Task: estimate the DFT (PBE) result for the strontium iridium oxide Sr2IrO4 [No. 139] (4.5 GPa).
Answer: volume 14 Å³ per atom
When Sr2IrO4 (I41/acd) at ambient pressure is measured, the volume is 13.89 Å³/atom (diffraction).

Q: What does PET-OMat-S (machine-learned potential) give for Fe5Co4Pd intermetallic [No. 123] (+0.5% equibiaxial strain in (001))?
A: The volume is 12 Å³ per atom.

Task: estimate the PET-OMat-S (machine-learned potential) result for Co [No. 139].
Answer: volume 11 Å³ per atom
In experiments on Co (Fm-3m), the volume is 11.17 Å³/atom (diffraction).

Task: estimate the r2SCAN+rVV10 result for the barium zinc silicide BaZn4Si3 [No. 123].
Answer: volume 19 Å³ per atom

Task: estimate the DFT (PBEsol) result for TiTaRuAl [P4mm].
Answer: volume 16 Å³ per atom

Task: estimate the PET-OMAD-S (machine-learned potential) result for GeSn2 [No. 164] (1.5 GPa).
Answer: volume 30 Å³ per atom

Task: estimate the DFT (PBE) result for zinc-blende SiC (-1.5% uniaxial strain parallel to [110]).
Answer: volume 10 Å³ per atom
Measurements on unstrained SiC (F-43m) find a volume of 10.35 Å³/atom (diffraction).

Task: estimate the PET-OMat-S+D3(BJ) (machine-learned potential) result for AlB7N8 [No. 35] (-2% uniaxial strain parallel to [001]).
Answer: volume 9 Å³ per atom

Q: What does optB88-vdW give for TiWAs2 [Imm2]?
A: The volume is 17 Å³ per atom.

Q: What does DFT (PBEsol) give for the sodium gold bromide NaAuBr2 [No. 166] (0.5 GPa)?
A: The volume is 24 Å³ per atom.

Task: estimate the PET-OMat-S (machine-learned potential) result for the titanium vanadium carbide Ti5VC6 [No. 12].
Answer: volume 10 Å³ per atom

Task: estimate the DFT (PBE) result for ScBN2 [No. 160].
Answer: volume 10 Å³ per atom